DFT results

formula & space group & case & theory & remark & result & observed \\
\hline
Zr2Al3 & #43 & - & MACE-MPA-0 (machine-learned potential) & - & volume 18.6 Å³/atom & - \\
ordered Ba0.5Sr0.5Pb2 & #10 & (1+1) SL & DFT (PBEsol) & - & energy of formation -0.46 eV/atom & - \\
TaIrP & #62 & - & DFT (PBEsol) & - & calculated band gap 0.00 eV & - \\
Rh6FeIr & P-6m2 & 1 + 1 superlattice & MACE-MPA-0 (machine-learned potential) & - & bulk modulus 261 GPa & - \\
Zr2Si & #129 & - & r2SCAN meta-GGA & - & elastic constant C33 284.4 GPa; elastic constant C44 76.22 GPa; Poisson's ratio (Hill average) 0.275; longitudinal speed of sound in a polycrystal 5.930 km/s; transverse speed of sound in a polycrystal 3.304 km/s; elastic Debye temperature 406.1 K & - \\
tetragonal YC2 & I4/mmm & - & HSE06 hybrid DFT & doubtful: it includes the strain energy of another functional's geometry & energy of formation -0.30 eV/atom & formation enthalpy -26 kcal/mol (298.15 K) \\
Pb2Cd2S3Se & R3m & - & r2SCAN+rVV10 & doubtful: it includes the strain energy of another functional's geometry & energy of formation -0.72 eV/atom & - \\
ZrRhPdAg & #47 & - & SOGGA & - & energy of formation -0.58 eV/atom & - \\
epsilon-Cu3Sn & #59 & - & AM05 & doubtful: it includes the strain energy of another functional's geometry & energy of formation -0.03 eV/atom & formation enthalpy -32.8 kJ/mol (orthorhombic Cu3Ti type) \\
Ca2ZnCdP2 & #8 & (1+1) SL & HSE06 hybrid DFT & - & density 3.866 g/cm³; mean distance to the nearest neighbour 2.684 Å; lattice constant a 9.960 Å; lattice constant b 4.132 Å; lattice constant c 6.806 Å; β of the conventional cell 101.2 ° & - \\
HfTiAs & #35 & (2+2) SL & PET-OMAD-S (machine-learned potential) & - & bulk modulus 132 GPa & - \\
RbCsKCu3P2 & #160 & (1+1) SL & HSE06 hybrid DFT & - & density 3.946 g/cm³; mean distance to the nearest neighbour 2.744 Å; lattice constant a 6.064 Å; lattice constant c 20.23 Å; mean distance from K to its 14 nearest neighbours 3.608 Å; mean distance from Cs to its 14 nearest neighbours 3.614 Å & - \\
YScTi4Co2 & #2 & (2+2) SL & DFT (PBEsol) & - & volume 17.1 Å³/atom & - \\
Au4In4SnBi & #156 & (1+1) SL & DFT (PBEsol) & - & energy of formation -0.04 eV/atom & - \\
La2PdPtGe4 & #38 & (1+1) SL & MACE-MPA-0 (machine-learned potential) & - & highest zone-centre vibration of the computed cell 221.8 cm⁻¹ & - \\
VWBC & #31 & (1+1) SL & PBEsol+DMFT & - & largest lasting moment of a d shell in the paramagnet 0.107 μB; largest instantaneous moment of a d shell 1.726 μB; mass enhancement of the quasiparticles 1.113 & - \\
CaYS2 & #123 & - & MACE-MPA-0 (machine-learned potential) & - & volume 22.0 Å³/atom & - \\
HfFeZn4 & #216 & - & r2SCAN meta-GGA & - & mean electron mass 3.63 m_e & - \\
MgY3Al2 & #123 & - & r2SCAN meta-GGA & - & density of states within about 0.4 eV of the Fermi level 0.531 states/eV per atom & - \\
TiCoRhSi & #67 & (1+1) SL & vdW-DF-cx & - & net moment 0.03 μB/atom & - \\
YRh & #194 & - & HSE06 hybrid DFT & - & volume 21.9 Å³/atom & YRh (Pm-3m): volume 19.77 Å³/atom (diffraction) \\
IrAl2 & #225 & - & BEEF-vdW & - & energy of formation -0.68 eV/atom & - \\
CuAgCd10 & P4/mmm & 2 + 2 superlattice & DFT (PBEsol) & - & density of states within about 0.4 eV of the Fermi level 0.346 states/eV per atom & - \\
Nb3TaTiMo2 & #160 & (1+1) SL & HSE06 hybrid DFT & - & density of states within about 0.4 eV of the Fermi level 0.814 states/eV per atom & - \\
RbScSeS & #7 & (2+2) SL & HSE06 hybrid DFT & doubtful & hole mass (harmonic mean over directions) 0.534 m_e & - \\
A15 V3Sn & - & - & HSE06 hybrid DFT & - & density of states within about 0.4 eV of the Fermi level 0.884 states/eV per atom & - \\
Na2GeO3 & Cmc21 & - & SOGGA & - & mean electron mass 0.42 m_e & - \\
FrKAgAuTe2 & #156 & (1+1) SL & HSE06 hybrid DFT & - & calculated band gap 0.25 eV & - \\
NbSeS & #166 & (4+4) SL & r2SCAN+D3(BJ) & - & density of states within about 0.4 eV of the Fermi level 0.523 states/eV per atom & - \\
Ti4CrMoCo2 & P4/mmm & 1 + 1 superlattice & MACE-MPA-0 (machine-learned potential) & - & bulk modulus 163 GPa & - \\
Tl2Ag2SeS & #11 & (2+2) SL & HSE06 hybrid DFT & - & volume 25.5 Å³/atom & - \\
AgCu2I4 & P-42m & - & PET-MAD-S 1.6 (machine-learned potential) & - & volume 32.4 Å³/atom & - \\